Computed values

* CsErS2 (space group P63/mmc): PBEsol (remark: not the ground state) lattice constant a 4.036 Å, lattice constant c 15.67 Å, density 5.473 g/cm³, mean distance to the nearest neighbour 2.899 Å; vs measured: a = 4.041 Å